At the hybrid DFT (HSE06) level, Ag4TiTe4 (I-42m, No. 121) shows a volume of 29.9 Å3/atom.
Experiment gives Sr2InTaO6 (P21/c) a band gap of 3.84 eV (powder, diffuse reflectance). According to TASK, Sr2InTaO6 (C2/m, No. 12) has a theoretical band gap Eg of 5.30 eV.
According to DFT (r2SCAN), Ba3SiO (Imma) (at 4.5 GPa) has a wavenumber of the lowest-lying optical phonon at the Brillouin zone centre (negative if imaginary) of 10.14 cm^-1.
At the DFT (PBEsol) level, NbTi2Mo5 (I4/mmm, No. 139) shows an electrical resistivity at 300 K of 9.0 μΩ cm.